DFT results

- platinum silicide, slab model of the (010) surface, approximately 7 Å thick, with Pd on the outermost Pt sites: PBEsol computed electronic band gap 0.0 eV
- hexagonal Y₄SbAsS₃ (P-6m2, no. 187): PBEsol mean atomic volume 25 Å^3/atom
- ScBiAl2O6 (R3), neutral Bi vacancy, 40-atom cell: r²SCAN mean outward relaxation of the nearest neighbours around the defect 0.082 Å, maximum host-atom displacement Δr_max 0.203 Å
- TiSnSSe3 (Pm), sheet, 3 layers: PBE computed electronic band gap 0.0 eV
- cubic cadmium sulfide (F-43m, no. 216), (110) surface, d_slab = 6.3 Å: PBE+D3(BJ) ionization potential (IP) 5.9 eV [expt.: CdS (phase not stated): ionisation energy = 6.7 eV (single crystal, (110) face, 1x1 surface)]
- monoclinic Pd₂Pt₃ (C2/m, no. 12), (100) surface, d_slab = 4.0 Å: PET-OMAD-S (machine-learned potential) γ_surf 1.8 J m-2
- trigonal Hg₅CdS₅Se (P3m1, no. 156), Bi incorporated on the S sublattice (site 2 of 5), 6.67% Bi doping: PBEsol (remark: doubtful: the moment doesn't fit the electron count, so bands are partly filled on this k-mesh) total spin magnetic moment of the cell 0.778 μ_B, maximum site-projected spin moment 0.192 μ_B
- wurtzite gallium nitride (P6₃mc, no. 186): PBE a 3.218 Å, unit-cell edge length c 5.243 Å, mass density 5.913 g cm⁻³, mean nearest-neighbour distance 1.967 Å, average distance d_avg from N to the 4 nearest atoms 1.969 Å [expt.: a = 3.18, c = 5.166 Å (hexagonal), density = 6.07 g/cm³ (hexagonal)]
- rhombohedral MgBaSe₂ (R-3m, no. 166): PBE a 4.313 Å, unit-cell edge length c 21.15 Å
- trigonal NbTiBa₂S₆ (P-3m1, no. 164), (10-10) surface, d_slab = 17.5 Å: PBEsol D(E) averaged from about 0.2 eV below to about 0.2 eV above EF 0.108 states/eV per atom
- monoclinic TiZrHf₂O₈ (Pm, no. 6), neutral O monovacancy (next to 1 Hf and 2 Zr), 24-atom supercell, referenced to the pure elements: PBE (remark: doubtful: it includes the strain energy of another functional's geometry) energy of formation 5.6 eV
- rhombohedral bismuth telluride (R-3m, no. 166), atomically thin sheet, layer count 2: PBE0@PBE computed electronic band gap 1.3 eV [expt.: Bi2Te3 (rhombohedral tetradymite, R-3m): band gap = 0.14 eV (film, 10 layers, 300 K, ARPES)]
- Co2Si (Pnma), Ni substituting for Co (site 1 of 2), 1 in 16: r²SCAN substitution energy E_sub -0.4 eV
- tetragonal MnVN (I4₁md, no. 109): PET-OMat-S (machine-learned potential) compression modulus 108 GPa
- TiH2, (101) film, about 8 Å thick, with Cl for the outermost H: PBE workfunction 3.8 eV
- ScBi2AlO6 (R3), Sn substituting for Bi (site 1 of 2), 1 in 6: LDA (remark: doubtful) total spin magnetic moment of the cell 0.120 μ_B, maximum site-projected spin moment 0.044 μ_B